- TlAl(CO3)2 in R-3: DFT-r2SCAN shear modulus 37 GPa, Young's modulus E 95 GPa
- LiLuO2 in I41/amd: DFT-r2SCAN density 7.45 g/cm³, signed distance to the hull of all other phases (positive above) 8 meV/atom
- Na3(BF4)F2 in C2/m: DFT-r2SCAN average volume per atom 12.7 A^3/atom
- NiMn3Se4 in Pmn21: DFT-r2SCAN heat of formation -0.73 eV/atom
- PtBrCl in R-3m: r2SCAN+rVV10 E_latt 208.6 kJ mol⁻¹
- Li17Sr2 in P6/mmm: DFT-r2SCAN heat of formation 0.02 eV/atom
- Cs2PdI4 in P4/mmm: r2SCAN+rVV10 average volume per atom 49.0 A^3/atom
- KMo3Te3F in P63/m: r2SCAN+rVV10 heat of formation -0.81 eV/atom
- Ni3Zn in Pm-3m: DFT-r2SCAN shear modulus 77 GPa, Young's modulus E 203 GPa
- PbAu2S2 in P41212: r2SCAN+rVV10 magnetic moment 0.00 μB/atom
- WCoIr2 in Cmcm: DFT-r2SCAN heat of formation -0.25 eV/atom
- Li2MgBeH6 in P21/m: DFT-r2SCAN heat of formation -0.28 eV/atom
- RbCrO2 in I-42d: r2SCAN+U average volume per atom 16.4 A^3/atom
- KAgTa2O6 in Fm-3m: DFT-r2SCAN density 8.00 g/cm³, cohesive energy 6.24 eV/atom
- EuY3In4 in I4/mmm: DFT-r2SCAN shear modulus 24 GPa, Young's modulus E 64 GPa
- Ca2Os2O7 in Imm2: DFT-r2SCAN average volume per atom 12.3 A^3/atom; vs measured: Ca2Os2O7 (Imma): volume = 12.22 Å³/atom (diffraction)
- HfTiBi in I4/mmm: DFT-r2SCAN average volume per atom 21.7 A^3/atom
- CsAg2GaF6 in R3: r2SCAN+rVV10 average volume per atom 15.6 A^3/atom
- Sr3Al2O5Cl2 in I4/mmm, no spin: DFT-r2SCAN bulk modulus K 61 GPa
- KCdAu3(CN)6 in C2: DFT-r2SCAN magnetic moment 0.00 μB/atom
- SrNi5 in Cmcm: DFT-r2SCAN density 6.98 g/cm³, signed distance to the hull of all other phases (positive above) 53 meV/atom, cohesive energy 4.14 eV/atom, density of states at the Fermi level 1.07 per eV per atom
- ordered Hf0.5Zr0.5S3 in Pm: DFT-HSE06 calculated energy gap 1.95 eV
- Heusler YPd2Pb: DFT-PBE density 10.28 g/cm³, signed distance to the hull of all other phases (positive above) 11 meV/atom, cohesive energy 4.33 eV/atom, density of states at the Fermi level 0.51 per eV per atom
- anti-bixbyite beryllium phosphide: r2SCAN+rVV10 heat of formation -0.30 eV/atom
- NbTe2I2 in C2/m: r2SCAN+rVV10 average volume per atom 33.1 A^3/atom
- NaBiPd2F8 in I422: r2SCAN+rVV10 bulk modulus K 75 GPa
- KBa2Br5 in I4/mcm: r2SCAN+rVV10 density 4.33 g/cm³, cohesive energy 3.96 eV/atom
- tetragonal indium monotelluride: DFT-r2SCAN magnetic moment 0.00 μB/atom
- LiTi3N in Pm-3m: DFT-PBE density 3.86 g/cm³, signed distance to the hull of all other phases (positive above) 186 meV/atom, cohesive energy 5.15 eV/atom, density of states at the Fermi level 0.71 per eV per atom
- quaternary Heusler FeCoRuSi: DFT-r2SCAN maximum magnetic moment on an individual atom 3.13 μB, net magnetization 1.22 T, abs(P(E_F)) 91 %, energy gain of the FM state over the most stable alternative spin configuration 194 meV per magnetic atom; vs measured: saturation moment per atom = 1.2 μB (5 K, isothermal magnetisation)
- Na2RaCdAs2 in Pmc21: r2SCAN+rVV10 magnetic moment 0.00 μB/atom
- KCdSb in P4/nmm: r2SCAN+rVV10 heat of formation -0.51 eV/atom